DFT results

[HSE] ordered Sn0.5Ge0.5Se0.5Te0.5 in Pmmm, at 2 gigapascals: computed bandgap energy = 0.0 eV
[r²SCAN] AgCaTeBr in R-3m, keeping the CaAgTeI lattice: computed direct gap E_g,dir = 2.245 eV
[r²SCAN] Pb2SnSTe2 in I4/mmm, at 4.5 GPa: V/N = 29 Å^3/atom
[GGA-PBEsol] MnFe5GeGa in Amm2, uniaxial strain ε = +0.5% along [010]: V/N = 11 Å^3/atom
[EAM (force field)] CuAg6 in C2/m, +1.8% [100]/[010] shear strain: strain energy = 0.765 meV atom⁻¹, shearing stress = 0.834 GPa
[HSE] InK2CsBr4 in I4/mmm, at 1 gigapascals: V/N = 38 Å^3/atom
[r2SCAN+D3(BJ)] GeCl3F3Si in C2/m, at 2 gigapascals: harmonic average of the effective mass of holes over crystal directions = 1.405 m_e
[MACE-MPA-0+D3(BJ) (machine-learned potential)] C22H8NiO6S12 in P21/c, at 1.5 gigapascals (remark: without LO-TO splitting): highest Γ-point phonon frequency = 3237 cm-1
[r2SCAN+D3(BJ)] PtNO2F6 in Cmmm, at 4 GPa: density of states within about 0.2 eV of the Fermi energy = 0.515 states/eV per atom, spin polarization near E_F = -93.20 %, largest local magnetic moment (spin contribution) = 0.465 μ_B
[vdW-DF3-opt2] beta-indium monoselenide in P63/mmc, starting from the P63/mmc structure: computed direct gap E_g,dir = 0.213 eV [experiment: band gap 1.34 eV (as the energy of the lowest free exciton, at 17 K, by optical absorption, on a single crystal)]
[GGA-PBEsol] WTa2Si2C5 in R3m: V/N = 12 Å^3/atom
[r²SCAN] Ti2RuNi2Al5 in P4/mmm: cell parameter a = 2.907 Å, lattice constant c = 16.40 Å, ρ = 5.382 g/cm3, avg. NN distance r_NN = 2.595 Å
[GGA-PBEsol] RuNi in Pm-3m: formation energy from the elements = 0.3 eV/atom
[optB88-vdW] Ga2In2P3As in Cc (remark: doubtful: it includes the strain energy of another functional's geometry): E − E(Cmm2 ordering) = 8.792 meV atom⁻¹
[GGA-PBEsol] AuCdTi4 in Pmmn: elastic-constant Debye temperature T_D = 299.2 K
[r²SCAN] SiO2 in P1, -1% uniaxial strain along [100] (remark: doubtful): harmonic average of the effective mass of holes over crystal directions = 4.757 m_e